[PET-MAD-S 1.6 (machine-learned potential)] B2 YCu: volume = 20.8 Å³/atom
[r2SCAN+D3(BJ)] Mo1 S4 Zr1 (Cm): volume = 19.9 Å³/atom
[PET-OMat-S (machine-learned potential)] B2NP (P3m1): volume = 8.8 Å³/atom
[MACE-MPA-0 (machine-learned potential)] Ru (Im-3m): volume = 14.5 Å³/atom; vs measured: Ru (P63/mmc): volume 13.55 Å³/atom (diffraction)
[PBEsol] Li2RhGa (F-43m): volume = 13.1 Å³/atom; vs measured: volume 13.72 Å³/atom (diffraction)
[rev-vdW-DF2] Se1 Te1 W1 (P-3m1): volume = 23.0 Å³/atom
[PBE] Ge1 Hf2 O6 (C222): volume = 22.4 Å³/atom
[PBEsol] C1 N2 Zr3 (Immm): volume = 12.1 Å³/atom
[r2SCAN+rVV10] MoReSe4 (C2/m): volume = 20.5 Å³/atom
[LDA] Bi3 Se4 (R-3m): volume = 27.9 Å³/atom; vs measured: volume 29.67 Å³/atom (diffraction)
[rev-vdW-DF2] Cr1 Ge1 Te3 (R-3): volume = 27.8 Å³/atom; vs measured: volume 27.36 Å³/atom (270 K, diffraction)
[PBEsol] O4 Sc1 Ta1 (Pc): volume = 10.7 Å³/atom
[PET-MAD-S 1.6 (machine-learned potential)] As1 Ba1 P1 Rh2 (I4mm): volume = 20.7 Å³/atom
[r2SCAN] Cd4 Mg1 S1 Te4 (Cm): volume = 32.7 Å³/atom
[PBEsol] Al2 N5 Sc3 (C2/m): volume = 10.1 Å³/atom
[PET-OMAD-S+D3(BJ) (machine-learned potential)] Bi1 Sb3 Te6 (Cm): volume = 30.1 Å³/atom
[PBE] Ba2 Ca1 O1 Pb1 (P4/mmm): volume = 30.8 Å³/atom
[GFN1-xTB (tight binding)] As1 B6 N3 P2 (P31m): volume = 9.2 Å³/atom
[PBE] La1 O6 Sb2 Sc1 (R3m): volume = 18.4 Å³/atom
[PET-MAD-S 1.6 (machine-learned potential)] Al1 In1 N1 Sb1 (R3m): volume = 21.6 Å³/atom
[PBE] Ba1 Si1 (Cmcm): volume = 31.9 Å³/atom; vs measured: volume 30.97 Å³/atom (diffraction)
[optB88-vdW] C1 I1 Y1 (C2/m): volume = 24.7 Å³/atom; vs measured: volume 24.03 Å³/atom (diffraction)
[MACE-MPA-0+D3(BJ) (machine-learned potential)] Cd1 Ga4 Mg1 O8 (F-43m): volume = 11.1 Å³/atom
[SevenNet-l3i5 (machine-learned potential)] As3 Ga4 P1 (P-43m): volume = 22.9 Å³/atom
[PBE] Al1 Ga2 In1 O6 (R3): volume = 10.6 Å³/atom
[PBEsol] GeSb2Te4 (R-3m): volume = 28.9 Å³/atom
[PET-OMAD-S+D3(BJ) (machine-learned potential)] Al1 B2 Ga1 P4 (P-42m): volume = 15.2 Å³/atom
[PBE] zinc-blende SiGe (F-43m): volume = 21.9 Å³/atom
[PBE] C4 Sn1 Zr3 (P-43m): volume = 16.6 Å³/atom
[PBE+D3(BJ)] cubic BSb: volume = 17.7 Å³/atom
[PW91] L12 PtAu3: volume = 17.6 Å³/atom
[PET-OMat-S (machine-learned potential)] Al1 Ge1 Si2 Ti2 (C2): volume = 15.2 Å³/atom